Simulation summary

We ran PBEsol on cubic MgLaCu₂ [#225] (under biaxial strain of +1.2% in the (111) plane) (remark: without LO-TO splitting) and found that its top optical phonon is 228 cm⁻¹.

When paratellurite (TeO₂) is calculated with HSE06, the calculated smallest direct gap is 4.207 eV. Measurements on TeO2 (P41212) find a smallest direct gap of 3.79 eV (alpha-TeO2 (paratellurite), powder, diffuse reflectance spectroscopy).

We ran PET-OMAD-S (machine-learned potential) on rhombohedral LuTlS₂ [#166] (remark: without LO-TO splitting) and found that its top optical phonon is 233 cm⁻¹.

We ran TM on Pt2AgAu5 [I4/mmm] (-3% uniaxial strain along [110]) and found that its volume is 16.5 Å³ per atom.

We ran PET-MAD-S 1.6 (machine-learned potential) on monoclinic Al₃SbTe₂ [#12] and found that its volume is 24.0 Å³ per atom.

When SrZnAsH [P3m1] is calculated with PBEsol (remark: without LO-TO splitting), the top optical phonon is 1188 cm⁻¹.

We ran HISS on rhombohedral InGeTe₂ [#166] and found that its volume is 27.9 Å³ per atom.

When monoclinic Sr₂V₂O₇ [#12] is calculated with PBEsol (remark: without LO-TO splitting), the top optical phonon is 909 cm⁻¹.

We ran r2SCAN on tetragonal SnNb₂GaSb₂ [#115] and found that its lowest optical phonon at the zone centre (negative if imaginary) is 92.60 cm⁻¹.

When tetragonal ScMo₂Al₄ [#139] is calculated with WC, the calculated band gap is 0.00 eV.

When cubic Li₆OTe₂ [#225] is calculated with LAK (remark: doubtful: the cell isn't fully relaxed), the volume is 17.8 Å³ per atom.

When monoclinic LiSn₂I₅ [#5] (+2% uniaxial deformation along [100]) is calculated with HSE06, the calculated smallest direct gap is 1.949 eV.

When CsRbHOCl [P1] is calculated with r2SCAN+D3(BJ), the energy of formation is -1.76 eV per atom.

When rhombohedral HgSn₄S₅ [#166] is calculated with LDA (remark: doubtful: it includes the strain energy of another functional's geometry), the energy of formation is -0.45 eV per atom.

When monoclinic SnHg₂TeSSe [#4] (at 1 gigapascals) is calculated with CAM-B3LYP, the calculated smallest direct gap is 3.803 eV.

When Ca2CuO3 [Immm] (+1% biaxial strain in the (100) plane) is calculated with HSE06 (remark: without LO-TO splitting), the top optical phonon is 614 cm⁻¹. In experiments on unstrained Ca2CuO3 (Immm), the highest zone-centre phonon is 670 cm⁻¹ (powder, FTIR transmission).

We ran r2SCAN on monoclinic Ta₁₀NbV [#12] and found that its volume is 17.7 Å³ per atom.

When layered hexagonal MgMoN₂ (under biaxial strain of +1.6% in the (11-20) plane) is calculated with SCAN, the volume is 9.8 Å³ per atom. As measured, unstrained MgMoN2 (P63/mmc) has a volume of 9.68 Å³/atom (298 K, diffraction).

We ran HSEsol on cubic TiOs₂Sn [#225] and found that its bulk modulus is 281 GPa.

We ran optPBE-vdW on tetragonal GaBP₂ [#115] and found that its lowest optical phonon at the zone centre (negative if imaginary) is 168.5 cm⁻¹.

When Li2LaBiTe4 [P2/m] is calculated with PET-OMAD-S (machine-learned potential), the bulk modulus is 32 GPa.

We ran PBEsol on monoclinic Cu₂ZrTe₃ [#12] (at 6 gigapascals) (remark: without LO-TO splitting) and found that its top optical phonon is 256 cm⁻¹.

When rhombohedral B₂PSb [#160] (+2% [11-20] uniaxial strain, lateral dimensions fixed) is calculated with SevenNet-l3i5+D3(BJ) (machine-learned potential), the lowest optical phonon at the zone centre (negative if imaginary) is 77.26 cm⁻¹.

When tetragonal ScRhNi₂ [#123] is calculated with PBEsol+DMFT, the calculated band gap is 0.00 eV.

When orthorhombic CoAu₂CuSn₂ [#71] is calculated with HSE06 (remark: not the ground state; doubtful), the bulk modulus is 94 GPa.

When cubic Rh₃Ir [#221] (+3% uniaxial deformation along [001]) is calculated with r2SCAN, the lowest optical phonon at the zone centre (negative if imaginary) is 140.0 cm⁻¹.

When tetragonal Zn₄S₂SeTe [#121] is calculated with r2SCAN, the lowest optical phonon at the zone centre (negative if imaginary) is 76.02 cm⁻¹, the mean lattice thermal conductivity at 300 K is 13.31 W/(m K), the lattice thermal conductivity across the c axis at 300 K is 13.86 W/(m K), the lattice thermal conductivity along the c axis at 300 K is 12.20 W/(m K) and the mean lattice thermal conductivity at 300 K with a single isotope of each element is 13.89 W/(m K).

We ran evGW0@r2SCAN on monoclinic BiSb₃S₄Se₂ [#8] and found that its calculated band gap is 0.74 eV.

We ran rMGGAC on Cs2HgTe2 [I4/mmm] and found that its mean electron mass is 0.49 electron masses.

When Mn2Fe4Al5Sn [Imm2] is calculated with PBEsol, the energy of mixing from MnFe2Sn3 and MnFe2Al3 in the Cmmm structure is 0.805 meV/atom, the Poisson's ratio (Hill average) is 0.277, the longitudinal speed of sound in a polycrystal is 5.968 km/s, the transverse speed of sound in a polycrystal is 3.315 km/s and the elastic Debye temperature is 445.5 K.

We ran r2SCAN on hexagonal SrCo₃Al₂ [#191] and found that its volume is 16.4 Å³ per atom.

When tetragonal ZrSe [#129] is calculated with PET-OMAD-S (machine-learned potential), the elastic constant C44 is 33.75 GPa, the Poisson's ratio (Hill average) is 0.271, the longitudinal speed of sound in a polycrystal is 4.303 km/s, the transverse speed of sound in a polycrystal is 2.410 km/s and the elastic Debye temperature is 295.7 K.